MgNi₂Ge(211) (Pnma), treated as non-magnetic by r2SCAN -> specific surface energy 1.37 J m⁻²
TaGe2 (Pnma) by LDA -> average volume per atom 16.2 A^3/atom; vs measured: TaGe2 (P6222): volume 15.79 Å³/atom (diffraction)
K₂Hf₃Pd₉As₃P₄(001) (P2₁/m) by r2SCAN+rVV10 -> work function Φ 3.86 eV
ErAuSn (P6₃mc) by r2SCAN -> average volume per atom 23.0 A^3/atom; vs measured: ErAuSn (F-43m): volume 24.02 Å³/atom (diffraction)
Ni₃As (Cmcm) by r2SCAN -> crystallographic density D_x 8.80 g/cm³, energy relative to competing phases 40 meV/atom, cohesive energy 4.36 eV per atom, electronic DOS g(E_F) 0.70 per eV per atom
MgIn₁₀Se₁₆ (P4̄m2), neutral vacancy on the In sublattice by r2SCAN+rVV10 -> total magnetic moment difference (cell with one vacancy minus perfect cell) 1 Bohr magnetons
CuGa2O4 (P21/m) by r2SCAN+U+rVV10 -> average volume per atom 10.3 A^3/atom
MgNi₂(BO₃)₂ (Pnnm) by r2SCAN+U -> net magnetic moment μ 0.00 μ_B/atom